{"compound": "TiMo2Ru intermetallic", "space_group": "Immm", "method": "DFT (r2SCAN)", "ρ(300 K) [μΩ·cm]": 10.3}
{"compound": "HfZrMoRh intermetallic", "space_group": "F-43m", "method": "DFT (PBEsol)", "ρ(300 K) [μΩ·cm]": 16.5}
{"compound": "Lu4N3 (lutetium nitride)", "space_group": "I4/mmm", "method": "DFT (r2SCAN)", "ρ(300 K) [μΩ·cm]": 30.3}
{"compound": "BaRh2As (barium rhodium arsenide)", "space_group": "R-3m", "method": "DFT (PBEsol)", "ρ(300 K) [μΩ·cm]": 31.0}
{"compound": "HfIrRh2 intermetallic", "space_group": "P4/mmm", "method": "DFT (PBEsol)", "ρ(300 K) [μΩ·cm]": 10.0}
{"compound": "kotulskite (PdTe)", "space_group": "P63/mmc", "method": "DFT (PBEsol)", "ρ(300 K) [μΩ·cm]": 24.3, "experiment": "resistivity = 61.7 μΩ cm (NiAs-type hexagonal, single crystal, 300 K, four-probe resistivity)"}
{"compound": "Ni3Sn", "space_group": "P63/mmc", "method": "DFT (r2SCAN)", "ρ(300 K) [μΩ·cm]": 11.6, "experiment": "resistivity = 6.5 μΩ cm (single crystal, 300 K, resistivity with current along c)"}
{"compound": "LaGa6Al", "space_group": "P4/mmm", "method": "DFT (PBEsol)", "ρ(300 K) [μΩ·cm]": 20.0}
{"compound": "hafnium monosilicide (HfSi)", "space_group": "Fm-3m", "method": "DFT (PBEsol)", "ρ(300 K) [μΩ·cm]": 37.1}
{"compound": "scandium monophosphide (ScP)", "space_group": "P63/mmc", "method": "DFT (r2SCAN)", "ρ(300 K) [μΩ·cm]": 25.8}
{"compound": "Mo2RuNi intermetallic", "space_group": "I4/mmm", "method": "DFT (r2SCAN)", "ρ(300 K) [μΩ·cm]": 9.5}
{"compound": "Nb2W3C2N3", "space_group": "P3m1", "method": "DFT (r2SCAN)", "ρ(300 K) [μΩ·cm]": 31.5}
{"compound": "TiP-type hafnium monophosphide", "space_group": "P63/mmc", "method": "DFT (PBEsol)", "ρ(300 K) [μΩ·cm]": 23.5}
{"compound": "Hf3Zn intermetallic", "space_group": "P4/mmm", "method": "DFT (r2SCAN)", "ρ(300 K) [μΩ·cm]": 42.8}
{"compound": "TaTi2Mo5 intermetallic", "space_group": "I4/mmm", "method": "DFT (PBEsol)", "ρ(300 K) [μΩ·cm]": 9.7}
{"compound": "YZr2Rh intermetallic", "space_group": "P4mm", "method": "DFT (PBEsol)", "remark": "doubtful", "ρ(300 K) [μΩ·cm]": 104.7}